DFT results

BaFe2SnO6 in P4/mmm, No. 123 / PET-OMat-S (machine-learned potential) / stiffness matrix element C44: 67.31 GPa
ordered Hf0.5Zr0.5SiSe4 in I-4m2, No. 119 / PBEsol / softest optical mode frequency at q = 0 (negative if unstable): -42.17 cm^-1
ordered W0.5Mo0.5Te2 in Pmmn, No. 59 / PBE (remark: doubtful: it includes the strain energy of another functional's geometry) / E_f: -0.15 eV atom⁻¹
Ta2NbCN2 in Amm2, No. 38 / PET-MAD-S 1.6 (machine-learned potential) / V/N: 11.6 Å³/atom
ordered Mg0.5Zn0.5Se0.75Te0.25 in Cm, No. 8 / PBE / calculated band-gap energy: 1.40 eV
2H-SiC in P63mc / HSE06 / calculated band-gap energy: 3.30 eV; vs experiment: band gap = 3.2 eV (2H)
W2VCrN4 in Pmm2, +2% uniaxial strain along [100] / PBE / calculated band-gap energy: 0.00 eV
Cu2Al3 in P-3m1, -1.6% biaxial strain in the (0001) plane / r2SCAN / density of electronic states g(E) within roughly 0.2 eV on either side of the Fermi level: 0.200 states/eV per atom / elastic strain energy: 6.993 meV per atom / ⟨σ∥⟩ (tension positive): -4.979 GPa
Ga3PAs2 in P6_3mc, No. 186 / r2SCAN (remark: doubtful: it includes the strain energy of another functional's geometry) / total energy with respect to the P3m1 configuration with 33% unlike-atom pairs: -0.020 meV per atom
PbCaTi2O6 in Pmm2, No. 25 / MACE-MPA-0 (machine-learned potential) (remark: doubtful: it relaxed to a cell whose proportions differ from the given one's by over 8%) / E_f: -2.88 eV atom⁻¹
W2MnB2 in P4/mbm, No. 127 / LDA / density of electronic states g(E) within roughly 0.2 eV on either side of the Fermi level: 0.633 states/eV per atom / degree of spin polarisation around EF: 25.71 % / maximum local spin moment: 1.489 μB
wurtzite AlN, uniaxial strain ∥ [11-20]: +2.4% / WC / elastic strain energy: 5.680 meV per atom / stress along the uniaxial loading direction (positive for tension): 7.098 GPa
NbW3S7Se in P3m1, -0.8% uniaxial strain along [11-20] / r²SCAN+D3(BJ) / calculated band-gap energy: 0.00 eV
o-HfO2 in Pca2_1, No. 29, (001)-plane biaxial strain: +3% / PBEsol / V/N: 11.4 Å³/atom; vs experiment: unstrained HfO2 (P21/c): volume = 11.53 Å³/atom (diffraction)
ordered Cd0.75Zn0.25Cl2, atomically thin sheet / HSE06@PBE / electron affinity: 3.07 eV
NbWSSe3 in P3m1, No. 156, (0001)-plane biaxial strain: +2% / PBE+D3(BJ) / out-of-plane strain ε⊥ for the (0001) orientation: -0.643 %